DFT results

Cl6LiRb2Sc [Fm-3m]
functional: DFT (r2SCAN)
ΔEf: -2.36 eV atom⁻¹

B2Be2O5 [I-42m]
functional: DFT (r2SCAN)
B0: 115 GPa

In3MnP3Se [R3m]
functional: DFT (r2SCAN)
ΔEf: -0.49 eV atom⁻¹

Ag3S4Sb [Pmn21]
functional: DFT (r2SCAN)
magnetic moment per atom: 0.00 μ_B/atom

AuBa2P [P63/mmc]
functional: DFT (r2SCAN)
ΔEf: -1.03 eV atom⁻¹

CoNa3O4 [Pmn21]
functional: r²SCAN+U
crystallographic density Dx: 2.75 g/cm³

Ca7Fe2O10 [R-3m]
functional: DFT (r2SCAN)
largest site-resolved magnetic moment: 3.56 Bohr magnetons
magnetization: 0.00 T
energy gain of the FM state over the most stable alternative spin configuration: -187 meV per magnetic atom

lithium aluminium sulfate [P-4], gap: HSE06, wavelength: 589, thickness: 500
functional: r²SCAN with independent particles and HSE06's gap, at long wavelengths
index of refraction n(λ → ∞) at the independent-particle level: 1.47
independent-particle birefringence Δn in the long-wavelength limit: 0.010

CaMgZnN2 [P3m1]
functional: hybrid DFT (HSE06)
theoretical VBM–CBM gap: 2.39 eV
expt.: CaMgZnN2 (alloy, P-3m1): band gap = 2.45 eV (300 K, band-to-band photoluminescence peak)

Bi2CaCs2Sr [Pmc21]
functional: r²SCAN+rVV10
ΔEf: -0.89 eV atom⁻¹

BBrO [P63/m]
functional: hybrid DFT (HSE06)
theoretical Eg^dir: 6.24 eV

BBa2H3N2 [I4mm]
functional: DFT (r2SCAN)
crystallographic density Dx: 4.13 g/cm³
cohesive energy per atom: 4.11 eV atom⁻¹

Ga2Ge3Ru3 [P-4n2]
functional: DFT (r2SCAN)
ΔEf: -0.36 eV atom⁻¹

HgTcTi2 [P4/mmm]
functional: the RPA on formation and cohesion (on PBEsol's orbitals)
RPA atomization energy per atom: 4.34 eV atom⁻¹

LaTe2Tl [R-3m]
functional: DFT (r2SCAN)
ΔEf: -1.35 eV atom⁻¹

CuGeLiNi [F-43m]
functional: DFT (r2SCAN)
G: 51 GPa
Young's modulus: 135 GPa

BiBrHgO2 [C2/c]
functional: DFT (r2SCAN)
ion-clamped dielectric constant (r²SCAN): 5.31

Cs3BO3 [Cmcm], no spin
functional: DFT (PBE)
cell volume per atom: 26.6 Å³/atom

BaCo2O4 [Imm2]
functional: r²SCAN+U
crystallographic density Dx: 4.95 g/cm³

Lu2MgO6Zr [Cmc21]
functional: hybrid DFT (HSE06)
theoretical Eg^dir: 5.73 eV
crystallographic density Dx: 7.72 g/cm³
decomposition energy (negative if stable): 60 meV atom⁻¹

CuFSeSr [P4/nmm]
functional: HSEsol
ΔEf: -2.26 eV atom⁻¹

Eu2HfO4 [I4/mmm]
functional: r²SCAN+U, with Eu²⁺ and U = 5 eV
position of the lowest unoccupied 4f level (r2SCAN+U): 12.6 eV
position of the highest occupied 4f level (r2SCAN+U): 1.9 eV

Li3SbO4 [C2/m]
functional: DFT (r2SCAN)
G: 76.3 GPa
Young's modulus: 180 GPa

Al4Cu3Ir [Im-3m]
functional: DFT (r2SCAN)
ΔEf: -0.43 eV atom⁻¹

Br2F4KRb [P4/mmm]
functional: DFT (r2SCAN)
magnetic moment per atom: 0.00 μ_B/atom

CoGaMn2 [F-43m]
functional: DFT (r2SCAN)
magnetic moment per atom: 0.48 μ_B/atom
expt.: net moment = 0.512 μB/atom (at 2 K, by magnetometry, on a single crystal)

Pd2Pt7Pb [I4/mmm]
functional: the learned potential PET-MAD, at its own relaxed structure and not DFT's
equilibrium volume predicted by a machine-learned interatomic potential: 16.05 Å³/atom
MLIP formation energy (MLIP-relaxed structures): -0.100 eV atom⁻¹
energy relative to competing phases from a machine-learning potential at its own optimized geometries: 9 meV atom⁻¹

antimonic oxide [C2/c]
functional: DFT (PBE)
ΔEf: -1.19 eV atom⁻¹
expt.: formation enthalpy = -1007.5 kJ/mol

GdGeNaO6Ti [Pc]
functional: r²SCANh
cell volume per atom: 10.6 Å³/atom

Cl3LiMn [P6322]
functional: a study of an altermagnet's splitting in HSE06 (with r²SCAN+U's k-mesh correction)
HSE06 mean altermagnetic band splitting: 0.052 eV

As4Ca3Ga2 [C2/c]
functional: DFT (r2SCAN)
ΔEf: -1.03 eV atom⁻¹

IrMoSi [Pnma]
functional: DFT (PBE)
G: 99 GPa
Young's modulus: 264 GPa